Simulation summary

Q: What does PBE give for YAl<sub>2</sub>N<sub>3</sub> [No. 36] (under uniaxial strain of +1% in the [010] direction)?
A: The mean electron mass is 0.61 electron masses.

Q: What does PBE give for SnSi<sub>3</sub>C<sub>2</sub>Ge<sub>2</sub> [No. 8]?
A: The lattice constant a is 16.27 Å, the lattice constant b is 3.067 Å, the lattice constant c is 5.295 Å, the density is 4.710 g/cm³, the mean distance to the nearest neighbour is 2.089 Å and the β of the conventional cell is 96.57 °.

Q: What does PET-OMAD-S (machine-learned potential) give for SiGe [No. 156] (+1.6% (0001) biaxial strain)?
A: The energy relative to the unstrained cell is 5.804 meV/atom and the mean in-plane stress, positive in tension is 2.663 GPa.

Q: What does WC give for ReMoO<sub>6</sub> [No. 99] (remark: doubtful)?
A: The density of states within about 0.4 eV of the Fermi level is 0.160 states/eV per atom.

Task: estimate the PET-OMAD-S (machine-learned potential) result for InAlB2Sb4 [Cm] (-3% biaxial strain in the (001) plane).
Answer: volume 23.4 Å³ per atom

Task: estimate the WC result for Mn6AlBSb [P-6] (spins alternating (0001) planes).
Answer: density of states within about 0.2 eV of the Fermi level 0.744 states/eV per atom, spin polarisation near the Fermi level 82.90 % and largest spin moment on one atom 2.796 μB

Q: What does MACE-MPA-0 (machine-learned potential) give for CrTaC2 [P4/mmm]?
A: The bulk modulus is 290 GPa.

Q: What does PBE give for epsilon-iron (+1.5% (10-10) biaxial strain) (remark: doubtful)?
A: The volume is 10.4 Å³ per atom.
In experiments on unstrained Fe (Im-3m), the volume is 11.78 Å³/atom (diffraction).

Task: estimate the r2SCAN result for P<sub>2</sub>Se<sub>5</sub> (phosphorus pentaselenide) [No. 43] ((100) in-plane biaxial strain of +2.4%, no out-of-plane cell relaxation).
Answer: theoretical band gap 0.75 eV

Task: estimate the r2SCAN result for ScB<sub>3</sub>P<sub>4</sub> [No. 38].
Answer: theoretical band gap 0.00 eV

Q: What does PBE give for KAu<sub>3</sub>S<sub>2</sub> [No. 12]?
A: The mean electron mass is 0.37 electron masses.

Q: What does GFN1-xTB (tight binding) give for In<sub>5</sub>PAs<sub>4</sub> [No. 82] (under uniaxial strain of -3% in the [100] direction)?
A: The energy relative to the unstrained cell is 2.452 meV/atom and the uniaxial stress, positive in tension is -0.926 GPa.

Task: estimate the PW91 result for Mo<sub>4</sub>InSe<sub>8</sub> [No. 216] (remark: doubtful: it includes the strain energy of another functional's geometry).
Answer: energy of formation -0.55 eV per atom

Q: What does PET-OMAD-S (machine-learned potential) give for WTiO4 [Pnc2] (-1.6% uniaxial strain along [100])?
A: The energy relative to the unstrained cell is 2.081 meV/atom and the uniaxial stress, positive in tension is -3.865 GPa.

Q: What does PBE give for HfSnSi2O8 [I-4m2]?
A: The lowest optical phonon at the zone centre (negative if imaginary) is 141.9 cm⁻¹ and the mean electronic relative permittivity is 3.982.

Task: estimate the rVV10 result for SnGeS<sub>2</sub> [No. 26].
Answer: bulk modulus 32 GPa

Q: What does r2SCAN+rVV10 give for TiTeSe [No. 156]?
A: The density of states within about 0.2 eV of the Fermi level is 0.341 states/eV per atom and the mean Fermi velocity is 3.659 10⁵ m/s.

Task: estimate the PBEsol result for paraelectric LN [No. 167].
Answer: energy of formation -2.63 eV per atom
As measured, LiNbO3 (R3c) has a formation enthalpy of -1338 kJ/mol.

Q: What does r2SCAN give for Ag<sub>6</sub>O<sub>2</sub>ClI [No. 123]?
A: The theoretical band gap is 0.00 eV.

Q: What does PBE give for CaF2 [Fm-3m] (+1% biaxial strain in the (001) plane)?
A: The volume is 14.1 Å³ per atom.
Experiment gives unstrained CaF2 (Fm-3m) a volume of 13.59 Å³/atom (diffraction).

Task: estimate the PET-OMat-S (machine-learned potential) result for ScNbO<sub>4</sub> (scandium niobate) [No. 115] (P = 3 GPa) (remark: without LO-TO splitting).
Answer: top optical phonon 643 cm⁻¹

Q: What does PBEsol give for MgGeAs2 [Pna21]?
A: The mean electron mass is 0.08 electron masses.

Q: What does PBE0@PBE give for In2GaBN4 [Pm]?
A: The theoretical smallest direct gap is 2.384 eV.

Task: estimate the Tersoff (force field) result for GeSi<sub>2</sub> [No. 12] ((001) in-plane biaxial strain of +3%, no out-of-plane cell relaxation) (remark: without LO-TO splitting).
Answer: top optical phonon 487 cm⁻¹